Simulation summary

revPBE run on rock-salt AgCl (space group Fm-3m) finished: volume = 23.8 Å³ per atom [experiment: volume 21.33 Å³/atom (diffraction)]
PBE run on ScZr₃Al₁₂ (space group P4mm) finished: volume = 17.5 Å³ per atom